Computed values

ZnAl2ZrN4 (Pm); GLLB-SC; CBM effective mass: 0.36 mₑ
CoNi2Cu (P2/m), -1.2% biaxial strain in the (010) plane; DFT (LDA); N(E) within ~0.2 eV of EF: 1.285 states/eV per atom; Fermi-surface average of vF: 2.437 10⁵ m/s; spin polarization P close to the Fermi level: -72.86 %; maximum site-projected spin moment: 1.681 μ_B
SnGeSi6O16 (C2), biaxially strained by -2% in the (010) plane; PET-OMat-S (machine-learned potential); energy relative to the unstrained structure: 1.650 meV/atom; ⟨σ∥⟩ (tension positive): -0.850 GPa
alpha-NaVO3, biaxially strained by +1% in the (100) plane; SevenNet-0 (machine-learned potential); volume per atom: 15.2 Å³/atom [expt.: unstrained NaVO3 (Cc): volume 13.74 Å³/atom (diffraction)]
Be3ZnO4 (Amm2); DFT-PBE; formation energy per atom: -2.31 eV/atom
PtNiSi2 (Pmc21), +2.4% biaxial strain in the (010) plane; CHGNet 0.3.0 (machine-learned potential); volume per atom: 14.1 Å³/atom
In5Ga3Se8 (C2); SCAN; hole effective mass (harmonic mean over directions): 0.293 mₑ
TaNb2Ru9 (P4/mmm); DFT-PBEsol; N(E) within ~0.4 eV of EF: 1.122 states/eV per atom
RbAgS (P4/nmm); PET-MAD-S 1.6 (machine-learned potential); volume per atom: 25.6 Å³/atom
cubic ZrO2 (Fm-3m); GW (G0W0 from PBE); calculated Eg: 4.84 eV [expt.: band gap 5.8 eV (cubic fluorite, indirect)]
Al2PAs (P3m1); GW (G0W0 from PBE); calculated Eg: 2.37 eV
Sr2TiPbO6 (P4/mmm); DFT-PBEsol; bulk modulus: 148 GPa